Computed values

Calculations on NiCu2Al (P2/m) with PET-OMAD-S (machine-learned potential) yield an average volume per atom of 11.7 Å3/atom. Calculations on TiAgAl2 (P-6m2) with PET-MAD-S 1.6 (machine-learned potential) yield an average volume per atom of 16.3 Å3/atom. With DFT (PBEsol), we obtain for Na2HgO2 (I4/mmm) (ε_biax = -1.5% in the (001) plane) (remark: doubtful) a shortest center-to-vertex distance in the Hg coordination polyhedron of 1.974 Å and a longest Hg–neighbour distance in the first coordination sphere of 1.974 Å. With r2SCAN meta-GGA, we obtain for α-tin (Fd-3m) (ε_biax = -2% in the (001) plane) an average volume per atom of 34.6 Å3/atom. Experiment gives unstrained Sn (Fd-3m) a volume of 34.19 Å³/atom (diffraction). With MS2, we obtain for Ge3Si (P-4m2) (ε_biax = +3% in the (001) plane) an average volume per atom of 22.9 Å3/atom. Calculations on LaPt5 (P6/mmm) with PET-MAD-S 1.6 (machine-learned potential) yield an E_f of -0.84 eV per atom. Calculations on CaGaO (P4/nmm) (lattice fixed to that of CaGaN) with r2SCAN meta-GGA yield a near-Fermi-level density of states (DOS, window half-width ≈ 0.2 eV) of 0.245 states/eV per atom, an orientationally averaged unscreened plasma frequency of 6.809 eV, an in-plane Drude plasma frequency of 8.076 eV, a c-axis Drude plasma frequency of 2.939 eV, a bulk resistivity × MFP, directional mean of 12.96 10⁻¹⁶ Ω m² and a basal-plane ρλ of 9.846 10⁻¹⁶ Ω m². Calculations on PbCl2-type barium chloride with DFT (PBEsol) (remark: doubtful) yield a direction-averaged hole mass mh (harmonic mean) of 1.117 m0.